Simulation summary

[GLLB-SC] Zn2NF [Fddd]: calculated VBM–CBM gap = 1.0 eV [expt.: Zn2NF (phase not stated): band gap = 2.8 eV]
[mBEEF] AuCu5 [Cmmm], (010) surface, 11.0 Å film: calculated VBM–CBM gap = 0.0 eV
[HSE06+D3(BJ)] HfW2O8 [C2/m]: calculated VBM–CBM gap = 5.1 eV
[DFT-LDA] Ga2SeS [Pm]: calculated VBM–CBM gap = 1.0 eV
[hybrid DFT (HSE06)] ZrRhGa [Amm2]: calculated VBM–CBM gap = 0.0 eV
[hybrid DFT (HSE06)] ScAuSnS2Se [Cmcm], (010) surface, 7.0 Å film: calculated VBM–CBM gap = 2.6 eV
[hybrid DFT (HSE06)] CaCu2GeS4 [I-42m], (100) surface plane, 8.7 Å thick film: calculated VBM–CBM gap = 2.2 eV
[DFT (r2SCAN)] LaNiIn [P-62m]: calculated VBM–CBM gap = 0.0 eV
[TASK] CuAlTe2 [Pm], sheet, 2 ML: calculated VBM–CBM gap = 2.1 eV [expt.: bulk CuAlTe2 (I-42d): band gap = 2.06 eV (approximate)]
[hybrid DFT (HSE06)] tetragonal AgGaS2: calculated VBM–CBM gap = 2.3 eV [expt.: band gap = 2.76 eV (298 K)]
[DFT (PBEsol)] Mg2TiCuZn2CdSi2 [Amm2]: calculated VBM–CBM gap = 0.0 eV
[hybrid DFT (HSE06)] CsO3Br [R3m], (11-20) surface plane, 9.7 Å thick film: calculated VBM–CBM gap = 6.2 eV
[hybrid DFT (HSE06)] HfTa2Nb2, (0001) film, ~10 Å thick, indexed on the ordered crystal's axes, outermost Ta replaced by Mo: calculated VBM–CBM gap = 0.0 eV
[hybrid DFT (HSE06)] NbRhAs2 [Pnma], (100) surface plane, 8.5 Å thick film: calculated VBM–CBM gap = 0.0 eV
[r2SCAN+D3(BJ)] ZrTaNbMoS8 [Pmm2]: calculated VBM–CBM gap = 0.0 eV
[HSE03] ScAg4 [I4/m], (110) surface plane, 9.2 Å thick film: calculated VBM–CBM gap = 0.0 eV
[DFT (PBEsol)] CsK3NiO4 [Cm]: calculated VBM–CBM gap = 0.0 eV
[TASK] LiTaCoAl [F-43m], (110) surface plane, 8.3 Å thick film: calculated VBM–CBM gap = 0.0 eV
[HSE12] AuCoF6 [P-1], sheet, 2 ML: calculated VBM–CBM gap = 4.0 eV
[HSE06+D3(BJ)] InBi2Se4 [R-3m], sheet, 1 layer: calculated VBM–CBM gap = 0.0 eV
[rev-vdW-DF2] Hf2Nb2C3 [C2/m]: calculated VBM–CBM gap = 0.0 eV
[DFT-LDA] SiP [R-3m]: calculated VBM–CBM gap = 0.0 eV [expt.: SiP (Cmc21): band gap = 1.71 eV]
[HISS+SOC] Mg2Zn3S4Se [Cm], (010) surface, 3.9 Å film: calculated VBM–CBM gap = 4.6 eV
[TM] Mg4AgIn5, (110) film, slab thickness of about 9 Å: calculated VBM–CBM gap = 0.0 eV
[HSEsol] PtSbSe [Pmn21], (010) surface, 20.7 Å film: calculated VBM–CBM gap = 0.0 eV
[hybrid DFT (HSE06)] AgAuSnS2Te [Cc]: calculated VBM–CBM gap = 1.4 eV
[hybrid DFT (HSE06)] Mg2GaGe [P21/m], (010) surface plane, 7.9 Å thick film: calculated VBM–CBM gap = 0.0 eV
[HSE12] Ta5Mo4 [I4/mmm], (101) surface plane, 12.1 Å thick film: calculated VBM–CBM gap = 0.0 eV
[r2SCAN+rVV10] HfZr3S8 [R-3m]: calculated VBM–CBM gap = 1.2 eV
[HISS] La2GeI2 [P-3m1], sheet, 1L nanosheet: calculated VBM–CBM gap = 0.9 eV
[hybrid DFT (HSE06)] Zr2PdAl2 [P4/mbm]: calculated VBM–CBM gap = 0.0 eV
[B3PW91] SnGe2SSe5 [Cm]: calculated VBM–CBM gap = 1.3 eV